Simulation summary

crystal; space group; system; functional; remark; ω_max(Γ) [cm⁻¹]; experiment
AgZn2InSe4; I-42m; -; DFT-PBEsol; without LO-TO splitting; 219; -
Ti6O; P-31m; uniaxially strained by +2.4% along [0001]; DFT-PBEsol; without LO-TO splitting; 507; -
BiSAt; P21/m; -; DFT-r2SCAN; without LO-TO splitting; 250; -
Cs3KAu2P2; Pm; -; r2SCAN+D3(BJ)-ATM; without LO-TO splitting; 306; -
Rb2SrMgSb2; P-4m2; -; DFT-r2SCAN; without LO-TO splitting; 188; -
NaGaAs; C2/m; under +1.12% shear between [001] and [010]; PET-MAD-S 1.6 (machine-learned potential); without LO-TO splitting; 261; -
Ta2CrIr; P4/mmm; -; DFT-HSE06; without LO-TO splitting; 298; -
Ga2Se2S; Cm; -4.5% (100) biaxial strain; rVV10; without LO-TO splitting; 351; -
NiNb2O6 (nickel niobate); C2/m; -; DFT-r2SCAN; without LO-TO splitting; 854; NiNb2O6 (columbite, orthorhombic, Pbcn): highest zone-centre phonon 882 cm⁻¹ (powder, 300 K, micro-Raman)
Ga2SnSi3O11; P1; -; rVV10; without LO-TO splitting; 1038; -
HfTiSi; P4/nmm; -; HISS; without LO-TO splitting; 375; -
CaAl2Te4; P4/nbm; -; DFT-PBEsol; without LO-TO splitting; 363; -
Mg2ZnN2; C2/m; -; DFT-PBEsol; without LO-TO splitting; 667; -
ScIn2AlN4; P2/m; -; PET-OMAD-S (machine-learned potential); without LO-TO splitting; 620; -
Ba2HgO2Br2; C2/m; uniaxially strained by -1.2% along [001]; DFT-r2SCAN; without LO-TO splitting; 579; -
BaSr2SnN; P4/mmm; -; DFT-HSE06; without LO-TO splitting; 202; -
AgNCO; P21/m; -4.5% uniaxial strain along [100], other dimensions held; HSE06+D3; without LO-TO splitting; 2313; unstrained AgNCO (P21/m): highest zone-centre phonon 2152 cm⁻¹ (powder, FT-IR absorption)
Pb3MgSnTe5; R3m; -; PET-OMat-S (machine-learned potential); without LO-TO splitting; 201; -
CaRu2O6; P-31m; -; DFT-r2SCAN; without LO-TO splitting; 650; -
GeAs4STe6; P-3m1; -; rVV10; without LO-TO splitting; 211; -
1T-HfSe2; P-3m1; -1.6% uniaxial strain along [1-100]; DFT (LDA); without LO-TO splitting; 223; -
BaZnAsI; R-3m; -; rVV10; without LO-TO splitting; 183; -
La2ScInO; P4/mmm; -; DFT-r2SCAN; without LO-TO splitting; 354; -
Zr5Zn; P-62m; -; DFT-PBEsol; without LO-TO splitting; 190; -
NbWV2Ge2; P4mm; -; DFT-PBEsol; without LO-TO splitting; 325; -
BeZn2PbTe4; P-42m; -; DFT-r2SCAN; without LO-TO splitting; 358; -
PtCu3; Pm-3m; +3% uniaxial strain along [110], other dimensions held; MEAM (force field); without LO-TO splitting; 188; -
MgZn5O6; P31m; -; rigid-ion Morse (force field); without LO-TO splitting; 653; -
KRbS; P63/mmc; -; DFT-PBEsol; without LO-TO splitting; 179; -
Mg3Sc4Ru; P4/mmm; -; DFT-PBEsol; without LO-TO splitting; 299; -
IrCu; R-3m; -; optB88-vdW; without LO-TO splitting; 246; -
FeAuF6; R-3; -0.8% biaxial strain in the (10-10) plane; DFT-r2SCAN; without LO-TO splitting; 514; -